DFT results

Formula; Symmetry; Case; Theory; Remark; Result; experimental value
2H-MoTe₂; -; neutral Te vacancy, 24-atom cell; rev-vdW-DF2; -; "mean outward relaxation of the nearest neighbours around the defect -0.083 Å; maximum atomic displacement in the host lattice 0.101 Å"; -
CoNiSi2; P21; (001) surface, 8.9 Å film; optB86b-vdW; -; workfunction 4.86 eV; -
HfPtSi (001); Pnma; 11.3 Å film; revPBE; -; workfunction 3.99 eV; -
BeZn₂F₆; C222; -; DFT-r2SCAN; doubtful; harmonic average of the effective mass of holes over crystal directions 3.666 m₀; -
rutile SnO₂; P4₂/mnm; neutral F in an interstitial position, 24-atom cell; PBE+D3; -; "calculated largest gap near EF 0.571 eV; calculated energy gap between occupied and unoccupied states 0.571 eV"; undoped SnO2 (P42/mnm): band gap = 3.6 eV (300 K, optical)
HfTiN₂ (010); C2/m; 9.3 Å film; DFT (LDA); -; near-Fermi-level density of states (DOS, window half-width ≈ 0.2 eV) 0.361 states/eV per atom; -
NbSnS4; P2/m; sheet, 2 layers; DFT-PBEsol; -; near-Fermi-level density of states (DOS, window half-width ≈ 0.2 eV) 0.419 states/eV per atom; -
Ge₃Si₃N₈; P6̄; C substitutional on N (next to 3 Si), 1 in 16; HSE06@PBE; doubtful; calculated largest gap near EF 1.861 eV; -
L10 AuAg; P4/mmm; (110) surface, 6.2 Å film; DFT-PBE; -; near-Fermi-level density of states (DOS, window half-width ≈ 0.2 eV) 0.312 states/eV per atom; -
ZrTiSi₂; Pmn2₁; -; DFT-PBEsol; -; near-Fermi-level density of states (DOS, window half-width ≈ 0.2 eV) 0.307 states/eV per atom; -
MoPt2-type VNi₂; -; -; DFT-PBE; -; "near-Fermi-level density of states (DOS, window half-width ≈ 0.2 eV) 0.901 states/eV per atom; avg. Fermi velocity vF 3.319 10⁵ m/s"; -
MgZnO₂ (112̄0); R3̄m; 9.1 Å film; DFT-HSE06; -; ionisation energy 5.88 eV; -
YSc₄N₅; Immm; Pb substitutional on Sc (site 2 of 2), 1 in 12; DFT-PBE; -; "total spin magnetic moment of the cell 0.958 μ_B; highest spin moment of any atom 0.137 μ_B"; -
Pd₂GeSi; P4mm; -; r2SCAN+rVV10; -; near-Fermi-level density of states (DOS, window half-width ≈ 0.4 eV) 0.231 states/eV per atom; -
InGa₃Sb₂As₂; Amm2; -; DFT-PBE; -; average nearest-neighbor distance around As (CN = 4) 2.587 Å; -
Si₂CGe (100); Pmn2₁; 10.1 Å film; DFT-PBEsol; -; E_vac − E_CBM 4.63 eV; -